Simulation summary

With HSE06@PBE, we obtain for chalcopyrite AgAlSe₂ (I-42d) a computed VBM–CBM gap of 2.11 eV. Experimentally, AgAlSe2 (I-42d) has a band gap of 2.55 eV.
Calculations on orthorhombic Ag₃In (Cmmm) with LAK yield a computed VBM–CBM gap of 0.00 eV.
Calculations on cinnabar HgTe (P3121) with PBEsol yield a computed VBM–CBM gap of 0.32 eV. Measurements on HgTe (zincblende, F-43m) find a band gap of 0.0 eV (298 K, zero-gap, direct).
With HSE06@PBE, we obtain for tetragonal Sr₂HfSnO₆ (P4/mmm) a computed VBM–CBM gap of 4.44 eV.
With PBEsol, we obtain for orthorhombic MgCoAu (Amm2) (P = 10 GPa) a computed VBM–CBM gap of 0.00 eV.
With GLLB-SC, we obtain for Cu2ZnSnS4 (I-4) (-1% uniaxial strain along [001]) a computed VBM–CBM gap of 1.13 eV.
With HSE06, we obtain for monoclinic In₃Ga₃As₅Sb (Pm) (under +2.25% shear between [001] and [010]) (remark: doubtful: the gap is so narrow that the bands may be crossed or inverted) a computed VBM–CBM gap of 0.11 eV.
Calculations on orthorhombic WMoTe₄ (Pmmn) (uniaxial [001] strain of -1.5%) with HSE06@PBE yield a computed VBM–CBM gap of 1.16 eV.
Calculations on VS2 (Pa-3) (+2% biaxial strain in the (001) plane, other dimensions held) with revPBE yield a computed VBM–CBM gap of 0.00 eV.
Calculations on a sheet of GeSe with HSE06 yield a computed VBM–CBM gap of 1.55 eV.
Calculations on hexagonal W₃MoS₈ (P-6m2) (P = 8 GPa) with HSE06@PBE yield a computed VBM–CBM gap of 0.87 eV. Experiment gives Mo0.25W0.75S2 (alloy, P63/mmc) an optical gap of 1.9 eV (1 layer, reflectance contrast at room temperature).
Calculations on anatase-type SnO₂ (uniaxial [001] strain of +1%) with PBE0@PBE yield a computed VBM–CBM gap of 4.19 eV. Measurements on unstrained SnO2 (rutile, P42/mnm) find a band gap of 3.5 eV.
Calculations on wurtzite AlN (P6₃mc) (+0.5% biaxial strain parallel to (10-10)) with GW (G0W0 from PBE) yield a computed VBM–CBM gap of 5.57 eV. Measurements on unstrained AlN (hexagonal, P63mc) find a band gap of 6.28 eV (0 K).
Calculations on an isolated sheet of InGaSe₃ with HSE03 yield a computed VBM–CBM gap of 0.99 eV.
With LDA, we obtain for rhombohedral TiIrSi₄ (R-3m) (lattice parameters set to TiNiSi₄ values) a computed VBM–CBM gap of 0.00 eV.
With HSE06@PBE, we obtain for tetragonal BiOCl (P4/nmm) (P = 4 GPa) (remark: doubtful: the step to a band edge, which was taken from another method's bands, may not hold here) a computed VBM–CBM gap of 3.69 eV. As measured, BiOCl (layered tetragonal, P4/nmm) at ambient pressure has a band gap of 3.3 eV (powder, diffuse reflectance).
With HSE06@PBE, we obtain for orthorhombic MgGeN2 (Pna21) a computed VBM–CBM gap of 4.30 eV. In the lab, MgGeN2 (Pna21) shows a band gap of 4.28 eV (film, optical transmittance).
With GW (G0W0 from PBE), we obtain for trigonal Na₂LiF₃ (P-3m1) (+1% biaxial strain parallel to (0001)) a computed VBM–CBM gap of 10.72 eV.
With GW (G0W0 from PBE), we obtain for tetragonal SnMgO₂ (P4mm) a computed VBM–CBM gap of 2.65 eV.
With WC, we obtain for a sheet of InI3 a computed VBM–CBM gap of 1.79 eV.
Calculations on NaCuS (P4/nmm) (+2% biaxial strain in the (001) plane) with HSE06 yield a computed VBM–CBM gap of 1.62 eV.
Calculations on ScTaO4 (P-4m2) with GW (G0W0 from PBE) yield a computed VBM–CBM gap of 3.83 eV.
With HSE06@PBE, we obtain for hexagonal MoSeTe (P6₃mc) (+0.5% biaxial strain parallel to (0001)) a computed VBM–CBM gap of 1.02 eV.
With GLLB-SC, we obtain for wurtzite CuI (+1.6% [0001] uniaxial strain, lateral dimensions fixed) a computed VBM–CBM gap of 2.50 eV. In experiments on unstrained CuI (F-43m), the band gap is 3.1 eV (approximate value).